Calculated properties

Compound & Space group & System & experiment & Functional & Remark & Formation energy [eV/atom] \\
\hline
alpha-CsO$_4$Re & - & - & CsO4Re (Pnma): formation enthalpy = -1104 kJ/mol (evaluated thermochemical data) & SevenNet-0 (machine-learned potential) & - & -1.94 \\
NiAl3 & Pnma & - & formation enthalpy = -150.6 kJ/mol & DFT-PBEsol & - & -0.42 \\
Ga5AlN6 & P31m & - & - & DFT (r2SCAN) & doubtful: it includes the strain energy of another functional's geometry & -0.81 \\
yttrium scandium aluminum nitride YSc$_2$Al$_2$N$_5$ & #160 & - & - & PET-OMAD-S (machine-learned potential) & - & -1.63 \\
O$_9$RuSr$_3$TiZr & #156 & - & - & DFT-PBE & doubtful: it includes the strain energy of another functional's geometry & -2.75 \\
palladium platinum germanide PdPtGe$_2$ & #31 & - & - & DFT-PBE & doubtful: it includes the strain energy of another functional's geometry & -0.47 \\
ordered EuSe$_{0.25}$S$_{0.75}$ & #221 & - & - & MACE-MPA-0 (machine-learned potential) & - & -2.12 \\
SSb$_6$Se$_4$Te$_4$ & #8 & - & - & rVV10 & - & -0.22 \\
hafnium niobium sulfide HfNbS$_4$ & #10 & - & - & PET-OMat-S (machine-learned potential) & doubtful: it includes the strain energy of another functional's geometry & -1.23 \\
lead hafnium titanium oxide Pb$_2$HfTiO$_6$ & #25 & - & - & MACE-MPA-0+D3(BJ) (machine-learned potential) & - & -2.65 \\
Ge$_4$MgO$_{10}$Zn & #38 & - & - & PBE+D3(BJ) & - & -1.75 \\
TaNb3As3P & P1 & - & - & DFT-PBE & - & -0.73 \\
lanthanum gold antimonide LaAuSb$_2$ & #129 & - & - & PET-OMat-S (machine-learned potential) & - & -0.77 \\
NbO$_8$ScTaY & #3 & - & - & DFT (r2SCAN) & doubtful: it includes the strain energy of another functional's geometry & -3.46 \\
monoclinic HNaO & - & - & HNaO (Cmcm): formation enthalpy = -1.471 eV/atom (298 K) & DFT (LDA) & doubtful: it includes the strain energy of another functional's geometry & -1.51 \\
GeNiTiV & #31 & - & - & PET-OMat-S (machine-learned potential) & - & -0.32 \\
skippenite (Bi$_2$Se$_2$Te) & - & - & formation enthalpy = -128 kJ/mol & PBE+D3(BJ) & - & -0.31 \\
ordered HfSe$_{1.5}$Te$_{0.5}$ & #164 & - & - & PBE+D3(BJ) & - & -1.20 \\
Ga2AlPAs2 & P3m1 & - & - & PET-OMAD-S+D3(BJ) (machine-learned potential) & - & -0.33 \\
intermetallic MoFeGa & #107 & - & - & revPBE & doubtful: it includes the strain energy of another functional's geometry & 0.06 \\
cesium sulfide Cs$_2$S$_3$ & #36 & - & - & DFT (r2SCAN) & - & -1.01 \\
Bi$_3$S$_2$SbTe$_4$ & #8 & - & - & r2SCAN+D3(BJ) & - & -0.28 \\
BiSSb$_3$Se$_2$Te$_3$ & #8 & - & - & PET-OMAD-S+D3(BJ) (machine-learned potential) & - & -0.21 \\
intermetallic AuPdZn$_2$ & #225 & - & - & PET-OMat-S (machine-learned potential) & - & -0.39 \\
Ge$_2$HfSi$_2$Ti & #22 & - & - & DFT-PBE & - & -0.44 \\
silver oxide Ag$_2$O$_3$ & #43 & - & formation enthalpy = 33.9 kJ/mol (298 K) & DFT-PBEsol & doubtful & -0.08 \\
NbWSi4 & C2/m & - & - & DFT-PBEsol & - & -0.51 \\
VReSeS3 & - & sheet & - & DFT (LDA) & - & -0.90 \\
S$_2$SeSnTeZr & - & isolated sheet & - & WC & doubtful: it includes the strain energy of another functional's geometry & -0.79 \\
BiSb$_3$Te$_6$ & #6 & - & - & PBE+D3(BJ) & - & -0.14 \\
In3Se2S & Cm & sheet, 1 layer & - & PBE+D3(BJ) & - & -0.46 \\
magnesium zinc aluminum oxide MgZnAl$_4$O$_8$ & #216 & - & - & DFT-PBE & - & -2.81 \\